formula; symmetry; case; method; remark; result; experimental value
trigonal WMoSe3Te; #156; neutral missing Te atom, 24-atom supercell; HSE06@PBE; -; "calculated largest gap near E_F 1.111 eV; calculated highest occupied to lowest unoccupied eigenvalue gap 1.111 eV"; -
wurtzite ZnSe; P63mc; neutral Zn vacancy, 36-atom cell; PBEsol; -; "calculated largest gap near E_F 1.358 eV; calculated highest occupied to lowest unoccupied eigenvalue gap 0.000 eV"; undoped ZnSe (wurtzite, P63mc): band gap 2.83 eV (300 K)
WMo3Se8; Pmm2; -; HSE06@PBE; -; "calculated largest gap near E_F 1.213 eV; calculated highest occupied to lowest unoccupied eigenvalue gap 1.213 eV"; -
tetragonal MgO; #139; biaxially strained by -1.2% in the (001) plane; PBE; -; "calculated largest gap near E_F 4.611 eV; calculated highest occupied to lowest unoccupied eigenvalue gap 4.611 eV"; unstrained MgO (Fm-3m): band gap 7.8 eV (direct)
orthorhombic GeSiO4; #20; neutral missing Si atom, 24-atom supercell; HSE06@PBE; doubtful; calculated largest gap near E_F 2.423 eV; -
triclinic Bi3SbSTe5; #1; neutral missing Te atom (site 5 of 5), 30-atom supercell; HSE06; -; "calculated largest gap near E_F 0.539 eV; calculated highest occupied to lowest unoccupied eigenvalue gap 0.539 eV"; -
BiOBr; -; two-dimensional (2D) nanosheet; HSE06@PBE; -; "calculated largest gap near E_F 3.390 eV; calculated highest occupied to lowest unoccupied eigenvalue gap 3.390 eV"; -
alpha-Cs3Sb2Cl9; P321; neutral Cs vacancy (site 2 of 2), 28-atom cell; PBE; doubtful: the moment doesn't fit the electron count, so bands are partly filled on this k-mesh; "calculated largest gap near E_F 2.178 eV; calculated highest occupied to lowest unoccupied eigenvalue gap 0.000 eV"; undoped Cs3Sb2Cl9 (P321): optical gap 2.86 eV (single crystal, 295 K, UV-vis absorption edge)
monoclinic GeSi3O8; #10; neutral Si antisite on the Ge site, 48-atom supercell; HSE06+D3(BJ); -; "calculated largest gap near E_F 6.212 eV; calculated highest occupied to lowest unoccupied eigenvalue gap 6.212 eV"; -
YScAlN3; P1; neutral N vacancy (next to 3 Al, 2 Sc and 1 Y), 24-atom cell; PBEsol; doubtful: it relaxed to a cell whose proportions differ from the given one's by over 8%; "calculated largest gap near E_F 0.468 eV; calculated highest occupied to lowest unoccupied eigenvalue gap 0.000 eV"; -
monoclinic CsRbGa2S4; #5; -; PBE; -; "calculated largest gap near E_F 2.913 eV; calculated highest occupied to lowest unoccupied eigenvalue gap 2.913 eV"; -
bulk Janus 2H-MoSSe; -; neutral Se antisite on the S site, 24-atom supercell; HSE06; -; "calculated largest gap near E_F 1.300 eV; calculated highest occupied to lowest unoccupied eigenvalue gap 1.300 eV"; MoSSe (P3m1): band gap 1.96 eV (film, 1 layer, 13 K, scanning tunnelling spectroscopy)